Formula	Symmetry	System	Theory	Remark	Result	measured
InGaAl₂N₄	P3m1, trigonal	-	DFT-LDA	doubtful	orientationally averaged electronic relative permittivity ε_r,∞ 5.788; n_avg (long-wavelength limit, mean over directions) 2.406	-
Sc₃InN₄	Pm3̄m, cubic	biaxially strained by -2.4% in the (001) plane	DFT (PBE)	doubtful	orientationally averaged electronic relative permittivity ε_r,∞ 11.90; n_avg (long-wavelength limit, mean over directions) 3.450	-
anatase titania	-	under +1.5% shear between [110] and [001]	DFT (PBEsol)	-	orientationally averaged electronic relative permittivity ε_r,∞ 6.716; n_avg (long-wavelength limit, mean over directions) 2.591	unstrained TiO2 (anatase, I41/amd): electronic permittivity = 6.25 (at 600 nm), refractive index = 2.6 (at 589 nm, single listed index)
K4CdP2	R-3m	+3% uniaxial strain along [0001]	DFT-LDA	doubtful	orientationally averaged electronic relative permittivity ε_r,∞ 5.105; n_avg (long-wavelength limit, mean over directions) 2.259	-
tetragonal zirconium oxide sulfide	P4/nmm, tetragonal	uniaxially strained by +2% along [110]	DFT (PBEsol)	doubtful	orientationally averaged electronic relative permittivity ε_r,∞ 10.49; n_avg (long-wavelength limit, mean over directions) 3.239	-
GaAlPAs	R3m, rhombohedral	biaxially strained by +1% in the (112̄0) plane	DFT (PBEsol)	doubtful	orientationally averaged electronic relative permittivity ε_r,∞ 10.65; n_avg (long-wavelength limit, mean over directions) 3.264	-
CdZn₃Te₄	Cm, monoclinic	at 12 GPa	DFT (PBE)	doubtful	orientationally averaged electronic relative permittivity ε_r,∞ 11.73; n_avg (long-wavelength limit, mean over directions) 3.426	-
InGaAlP₃	P3m1, trigonal	using the InGaAlAs₃ cell parameters	DFT (PBEsol)	doubtful	orientationally averaged electronic relative permittivity ε_r,∞ 11.89; n_avg (long-wavelength limit, mean over directions) 3.448	-
thortveitite-type Mg2As2O7	C2/m	-	DFT (PBEsol)	-	orientationally averaged electronic relative permittivity ε_r,∞ 3.249; n_avg (long-wavelength limit, mean over directions) 1.803	-
rock salt caesium bromide	Fm3̄m, cubic	-	DFT-LDA	-	orientationally averaged electronic relative permittivity ε_r,∞ 2.800; n_avg (long-wavelength limit, mean over directions) 1.673; optical anisotropy Δn (n_e − n_o) 0.000	CsBr (8-coordinated Cs): refractive index = 1.698 (at 589 nm); CsBr (CsCl structure, Pm-3m): electronic permittivity = 2.78 (290 K)
ZnO	P42/mnm	+1% uniaxial strain along [001]	DFT (PBE)	doubtful	orientationally averaged electronic relative permittivity ε_r,∞ 5.226; n_avg (long-wavelength limit, mean over directions) 2.286	unstrained ZnO (P63mc): refractive index = 2.029 (at 589 nm); unstrained ZnO (wurtzite, P63mc): electronic permittivity = 3.75
zirconium titanate	I4̄m2, tetragonal	-	DFT (PBE)	-	orientationally averaged electronic relative permittivity ε_r,∞ 5.591; n_avg (long-wavelength limit, mean over directions) 2.365; optical anisotropy Δn (n_e − n_o) -0.154	ZrTiO4 (Pbcn): refractive index = 2.2 (film, at 500 nm)
MgCdZnSe₃	P3m1, trigonal	-	DFT (PBEsol)	doubtful	orientationally averaged electronic relative permittivity ε_r,∞ 6.675; n_avg (long-wavelength limit, mean over directions) 2.583	-
CdInAlO₄	R3m, rhombohedral	biaxially strained by +1.5% in the (0001) plane	DFT (PBEsol)	doubtful	orientationally averaged electronic relative permittivity ε_r,∞ 4.641; n_avg (long-wavelength limit, mean over directions) 2.154	-
SnCdS₂	Cm, monoclinic	-	PBE+D3(BJ)	doubtful	orientationally averaged electronic relative permittivity ε_r,∞ 14.70; n_avg (long-wavelength limit, mean over directions) 3.834	-
GaAlP₂	Pmn2₁, orthorhombic	biaxially strained by +3% in the (001) plane	DFT (PBEsol)	doubtful	orientationally averaged electronic relative permittivity ε_r,∞ 9.622; n_avg (long-wavelength limit, mean over directions) 3.102	-
rutile germanium oxide	-	biaxially strained by +2.4% in the (001) plane	DFT (PBE)	-	orientationally averaged electronic relative permittivity ε_r,∞ 4.535; n_avg (long-wavelength limit, mean over directions) 2.130	unstrained GeO2 (P42/mnm): electronic permittivity = 4.4 (along c); unstrained GeO2 (tetragonal, rutile, P42/mnm): refractive index = 2.05
portlandite CaH₂O₂	-	biaxially strained by +1.5% in the (0001) plane	PBEsol+D3(BJ)	-	orientationally averaged electronic relative permittivity ε_r,∞ 2.761; n_avg (long-wavelength limit, mean over directions) 1.661; optical anisotropy Δn (n_e − n_o) -0.081	unstrained CaH2O2 (portlandite, P-3m1): refractive index = 1.575 (at 589 nm), size of the birefringence = 0.029 (optically negative)
WMoTe₄	Cm, monoclinic	at 4 GPa	PBE+D3(BJ)	doubtful	orientationally averaged electronic relative permittivity ε_r,∞ 19.43; n_avg (long-wavelength limit, mean over directions) 4.408	-
Cs₂ClBr	Fm3̄m, cubic	-	DFT (PBE)	-	orientationally averaged electronic relative permittivity ε_r,∞ 3.012; n_avg (long-wavelength limit, mean over directions) 1.736; optical anisotropy Δn (n_e − n_o) 0.000	-
La₂GeSiO₇	Cm, monoclinic	using the In₂GeSiO₇ cell parameters	r²SCAN+D3(BJ)-ATM	-	orientationally averaged electronic relative permittivity ε_r,∞ 3.708; n_avg (long-wavelength limit, mean over directions) 1.926	-
CaMgAsBr	Pmm2, orthorhombic	-	DFT (PBE)	doubtful: differences from other cells or methods may come from unequal k-meshes, smearings or other settings	orientationally averaged electronic relative permittivity ε_r,∞ 5.227; n_avg (long-wavelength limit, mean over directions) 2.286	-
nitratine (NaNO3)	R-3c	-	DFT-LDA	-	orientationally averaged electronic relative permittivity ε_r,∞ 2.262; n_avg (long-wavelength limit, mean over directions) 1.504; optical anisotropy Δn (n_e − n_o) -0.227	refractive index = 1.5 (nitratine, at 589 nm, mean refractive index), size of the birefringence = 0.251 (soda-niter, single crystal, at 589 nm)
alpha-caesium chloride	-	biaxially strained by +0.75% in the (001) plane	DFT (PBE)	-	orientationally averaged electronic relative permittivity ε_r,∞ 2.724; n_avg (long-wavelength limit, mean over directions) 1.650; optical anisotropy Δn (n_e − n_o) -0.002	unstrained CsCl (CsCl type, Pm-3m): electronic permittivity = 2.6 (infrared reflectivity oscillator fit); unstrained CsCl (cubic, Pm-3m): refractive index = 1.712 (single crystal, at 300 nm, 298 K)